PBEsol gives MgTa2Ti (space group #123) (remark: without LO-TO splitting) a highest-frequency Γ mode without LO–TO splitting of 250 cm⁻¹. r²SCAN predicts that Ga3AlAsSb3 (space group Pmm2) (-1.2% biaxial strain in the (100) plane) (remark: without LO-TO splitting) has a highest-frequency Γ mode without LO–TO splitting of 341 cm⁻¹. r²SCAN predicts that Ce4Mn4SiGe3 (space group #107) (at 20 GPa) (remark: without LO-TO splitting) has a highest-frequency Γ mode without LO–TO splitting of 418 cm⁻¹. PBEsol+U gives Zn6HfO8 (space group #225) (remark: without LO-TO splitting) a highest-frequency Γ mode without LO–TO splitting of 634 cm⁻¹. r²SCAN gives VBiO5 (space group #15) (at the lattice parameters of VSbO5) (remark: without LO-TO splitting) a highest-frequency Γ mode without LO–TO splitting of 917 cm⁻¹. PBEsol predicts that Cd2BeSeTe2 (space group #156) (remark: without LO-TO splitting) has a highest-frequency Γ mode without LO–TO splitting of 506 cm⁻¹. PBEsol predicts that YZrIr2Al (space group #119) ([001] axis strained uniaxially by +2.4%) (remark: without LO-TO splitting) has a highest-frequency Γ mode without LO–TO splitting of 347 cm⁻¹. PBEsol gives Ti2SSeTe2 (space group #44) (remark: without LO-TO splitting) a highest-frequency Γ mode without LO–TO splitting of 343 cm⁻¹. r2SCAN+rVV10 gives Pb3SnS4 (space group #38) (+0.8% (001) biaxial strain) (remark: without LO-TO splitting) a highest-frequency Γ mode without LO–TO splitting of 266 cm⁻¹. HSE06 predicts that Cu2RhAl3 (space group #65) (remark: without LO-TO splitting) has a highest-frequency Γ mode without LO–TO splitting of 335 cm⁻¹. r²SCAN predicts that tetragonal ZrO2 (+4.5% shear deformation between [100] and [001]) (remark: without LO-TO splitting) has a highest-frequency Γ mode without LO–TO splitting of 650 cm⁻¹. In experiments on unstrained ZrO2 (tetragonal, P42/nmc), the highest zone-centre phonon is 648 cm⁻¹ (powder, Raman spectroscopy). r²SCAN predicts that Cd2Hg2ZnSe5 (space group #8) (remark: without LO-TO splitting) has a highest-frequency Γ mode without LO–TO splitting of 206 cm⁻¹.